First-principles data

We ran LDA on tetragonal Na2HgO2 [I4/mmm, No. 139] ([100]–[001] shear strain: +3.6%) (remark: doubtful; without LO-TO splitting) and found that its top zone-centre optical mode is 647 cm-1. We ran revPBE+D3(BJ) on Cd2SSe [Cm] (Cm order with 56% unlike pairs) and found that its E_form is -0.60 eV atom⁻¹. As measured, unstrained MoS2 (P63/mmc) has a highest zone-centre phonon of 470 cm⁻¹ (300 K, infrared reflectivity). We ran LDA on 3R-MoS2 (+3.6% [11-20] uniaxial strain) (remark: without LO-TO splitting) and found that its top zone-centre optical mode is 464 cm-1. We ran SevenNet-l3i5+D3(BJ) (machine-learned potential) on hexagonal AlB2N3 [P63/mmc, No. 194] (under an applied pressure of 6 GPa) and found that its volume per atom is 9.3 Å3/atom. We ran GW (G0W0@PBE) on Sr2HfSnO6 [Fm-3m] (at 6 GPa) and found that its calculated band-gap energy is 5.75 eV. When orthorhombic V2ZrTiN4 [Pmm2, No. 25] is calculated with PET-OMat-S (machine-learned potential), the volume per atom is 10.0 Å3/atom. When skutterudite CoAs3 ([001]–[110] shear strain: +4.5%) is calculated with MACE-MPA-0 (machine-learned potential), the total energy per atom referenced to zero strain is 7.120 meV/atom and the shear stress component is 2.834 GPa. We ran LDA on Ga3AlP3Sb [Pmm2] (remark: without LO-TO splitting) and found that its top zone-centre optical mode is 420 cm-1. When hexagonal Rb5AgTe3 [P-62m, No. 189] is calculated with PET-OMAD-S (machine-learned potential), the E_form is -0.76 eV atom⁻¹. We ran GFN1-xTB (tight binding) on hexagonal SiC [P-6m2, No. 187] and found that its N(E) within ~0.2 eV of E_F is 0.404 states/eV per atom, its average Fermi velocity is 5.701 10⁵ m/s and its energy difference ΔE with respect to the R3m phase is 1357 meV/atom. We ran PBE on rhombohedral NaLiTaNbS6 [R3, No. 146] and found that its electron effective mass is 0.53 m0. When trigonal Ga3B3N4P2 [P3m1, No. 156] (under an applied pressure of 1.5 GPa) is calculated with r²SCAN+rVV10, the volume per atom is 11.5 Å3/atom. We ran PBE on tetragonal ScCoGa5 [P4/mmm, No. 123] (using the YCoGa5 cell parameters) and found that its ⟨d_NN⟩ is 2.632 Å and its average of the 12 shortest interatomic distances from the Sc site is 2.979 Å. We ran PBEsol on rhombohedral Ge9Si5 [R3m, No. 160] (biaxially strained by -0.8% in the (0001) plane) and found that its cell length a is 3.913 Å, its c-axis lattice parameter is 67.77 Å, its calculated density is 4.403 g/cc, its ⟨d_NN⟩ is 2.394 Å, its shortest Si–neighbor distance in the first coordination shell is 2.342 Å and its maximum first-shell Si–neighbour separation r_max is 2.401 Å. When orthorhombic SnSi3O8 [Immm, No. 71] is calculated with SevenNet-0 (machine-learned potential), the E_form is -2.28 eV atom⁻¹. When CuAu-I AlGaAs2 (biaxially strained by +3% in the (110) plane) is calculated with PBE, the cell length a is 4.068 Å, the c-axis lattice parameter is 5.908 Å, the calculated density is 4.194 g/cc, the ⟨d_NN⟩ is 2.511 Å, the shortest Ga–neighbor distance in the first coordination shell is 2.519 Å and the maximum first-shell Ga–neighbour separation r_max is 2.519 Å. When beta-ZrNCl is calculated with r²SCAN+D3(BJ), the directional harmonic mean hole mass ⟨1/m_h*⟩⁻¹ is 0.962 m0. When monoclinic RuNbN2 [P2/m, No. 10] is calculated with PET-OMat-S (machine-learned potential), the E_form is -0.18 eV atom⁻¹. When monoclinic NaLiTaNbO6 [C2, No. 5] (-1% [001] uniaxial strain) is calculated with PBE, the maximum first-shell Ta–neighbour separation r_max is 2.053 Å and the mean ε_trans is 0.075 %. When Zr2MnCoSe2 [R3m] (-3% biaxial strain in the (0001) plane) is calculated with LDA, the calculated band-gap energy is 0.00 eV. We ran SevenNet-0 (machine-learned potential) on trigonal In3GaP4 [P3m1, No. 156] (+2% [1-100] uniaxial strain) and found that its total energy per atom referenced to zero strain is 2.383 meV/atom and its applied uniaxial stress (σ > 0 for tension) is 1.555 GPa. Experiment gives BeSO4 (tetragonal, I-4) a density of 2.5 g/cm³ (298 K). We ran PBE on BeSO4 [F-43m] and found that its calculated density is 1.918 g/cc, its ⟨d_NN⟩ is 1.497 Å, its cell length a is 7.139 Å and its average of the 4 shortest interatomic distances from the Be site is 1.619 Å. We ran PBE on cubic CsPbI3 [Pm-3m, No. 221] (using the CsPbBr3 cell parameters) and found that its calculated band-gap energy is 0.75 eV. When monoclinic ZrWSn2Se4S4 [C2/m, No. 12] (biaxially strained by -0.75% in the (100) plane) is calculated with revPBE (remark: doubtful: the average over energy may be far from the value at the Fermi level itself, and can even change the other way), the N(E) within ~0.4 eV of E_F is 0.464 states/eV per atom. When tetragonal Zn3S2Se [I-4m2, No. 119] (biaxially strained by -0.5% in the (001) plane) is calculated with Stillinger-Weber (force field), the volume per atom is 20.8 Å3/atom. We ran r²SCAN+D3(BJ) on orthorhombic CuGaSe2 [Pmn21, No. 31] and found that its N(E) within ~0.4 eV of E_F is 0.052 states/eV per atom. When tetragonal HfTiO4 [P-4m2, No. 115] is calculated with MACE-MPA-0 (machine-learned potential) (remark: without LO-TO splitting), the top zone-centre optical mode is 671 cm-1. We ran PBEsol on rhombohedral Ti2Si3C5 [R3m, No. 160] and found that its elastic Debye temperature θ_D is 695.4 K. When ScFeGe (P-62m) is measured, the ordered moment is 0.53 μB (for Fe, at 4 K, by neutron diffraction, on a single crystal). When hexagonal ScFeGe [P-62m, No. 189] (biaxially strained by -1% in the (10-10) plane) is calculated with LDA, the N(E) within ~0.2 eV of E_F is 1.119 states/eV per atom, the spin polarization near E_F is -51.51 % and the highest spin moment of any atom is 1.582 μ_B. When defect stannite ZnGa2Se4 [I-42m, No. 121] is calculated with PBE, the directional harmonic mean hole mass ⟨1/m_h*⟩⁻¹ is 0.277 m0. We ran LDA on hexagonal Ni3Cu3Sn2 [P-6m2, No. 187] ([11-20]–[1-100] shear strain: +3%) and found that its calculated band-gap energy is 0.00 eV. Measurements on CaCl2 (Pnnm) find a band gap of 10.5 eV (single crystal, XPS and quantum yield). When orthorhombic CaCl2 [Pnnm, No. 58] is calculated with LDA, the calculated E_g^dir is 5.080 eV.